Crystal	Symmetry	Case	Functional	Remark	Result	observed
Ca2PdZn2	Immm	-	DFT (PBEsol)	-	polycrystalline longitudinal sound velocity 4.145 km/s; S-wave velocity of the polycrystalline material 2.164 km/s; θ_D from the mean sound velocity 260.4 K	-
chalcopyrite LiGaTe2	-	-	DFT (LDA)	-	orientationally averaged effective hole mass (harmonic average) 0.321 m0	-
Cs6OS2	P-3m1	-	MACE-MPA-0 (machine-learned potential)	-	cell volume per atom 37 Å³ per atom	-
Ba3SrMg2S6	Cm	-	HISS	-	calculated minimum direct band gap 3.699 eV	-
AgCuF6	R-3	+2.4% biaxial strain in the (11-20) plane	DFT (PBEsol)	without LO-TO splitting	highest-frequency Γ mode without LO–TO splitting 531 cm-1	-
InGa3N4	P-4m2	+2.25% uniaxial strain along [100], other dimensions held	SCAN0	-	calculated E_g 2.7 eV	In0.25Ga0.75N (alloy, wurtzite, P63mc): band gap = 2.71 eV (film, spectroscopic ellipsometry)
Hf2SiP3	P-4m2	-	DFT (PBEsol)	-	enthalpy of formation -1.0 eV per atom	-
GeSi2	P3m1	+1.2% uniaxial strain along [0001]	HSEsol	-	calculated minimum direct band gap 1.962 eV	-
LiBa2AgSb2	P-6m2	-	DFT (LDA)	-	cell volume per atom 30 Å³ per atom	-
KTaAs2	I-42d	+1.6% biaxial strain in the (001) plane, other dimensions held	PET-OMat-S (machine-learned potential)	-	lowest optical phonon frequency at Γ (imaginary shown as negative) 29.04 cm-1	-
Cu3TaSe2Te2	Cmm2	-	hybrid DFT (HSE06)	doubtful: it includes the strain energy of another functional's geometry	enthalpy of formation -0.5 eV per atom	-
YC6	R-3m	-	vdW-DF3-opt1	-	electronic DOS in a window of about ±0.2 eV centered on the Fermi energy 0.227 states/eV per atom	-
CsScS2	P63/mmc	at 6 GPa	DFT (PBEsol)	-	lowest optical phonon frequency at Γ (imaginary shown as negative) 60.14 cm-1; mean high-frequency relative permittivity 6.625; zero-frequency electronic refractive index (directional average) 2.574; optical birefringence (extraordinary minus ordinary) -0.201	-
Hf3PbO8	Immm	-	PET-MAD-S 1.6 (machine-learned potential)	-	cell volume per atom 13 Å³ per atom	-
Sn2Ge2Te3Se5	P1	-	DFT (PBEsol)	-	enthalpy of formation -0.1 eV per atom	-
Cs2MgCl4	I4/mmm	-	BLYP+D3(BJ)	-	enthalpy of formation -2.3 eV per atom	-
K4SnGeSe2Te2	Pm	-	BEEF-vdW	-	orientationally averaged effective hole mass (harmonic average) 0.559 m0; enthalpy of mixing ΔH_mix from the P21/m end members K2SnSeTe and K2GeSeTe -0.186 meV atom⁻¹	-
Na2ZnSnSe3S	Cm	-	DFT (PBEsol)	-	compression modulus 34 GPa	-
MnPt2Ni2	C2/m	-	SevenNet-0 (machine-learned potential)	not the ground state	compression modulus 146 GPa	-
Ga2Te5	I4/m	-1.2% biaxial strain in the (001) plane	DFT (PBEsol)	-	strain energy 1.840 meV atom⁻¹; average in-plane stress (σ_xx + σ_yy)/2 (tensile > 0) -0.699 GPa	-
MgLaNi2Bi2	P-3m1	-	hybrid DFT (HSE06)	-	cell volume per atom 21 Å³ per atom	-
Ca2Ag3	Immm	-	PET-OMat-S (machine-learned potential)	-	arithmetic mean of the Voigt and Reuss shear moduli 14.50 GPa; polycrystalline Young's modulus (Hill) 39.19 GPa; Poisson's ratio (Hill) 0.351; polycrystalline longitudinal sound velocity 3.429 km/s; S-wave velocity of the polycrystalline material 1.641 km/s; θ_D from the mean sound velocity 188.1 K	-
Mo2GaC	R3m	-	hybrid DFT (HSE06)	-	enthalpy of formation -0.1 eV per atom	-
HgPbS2	P-4m2	-	AM05	-	calculated E_g 0.5 eV	-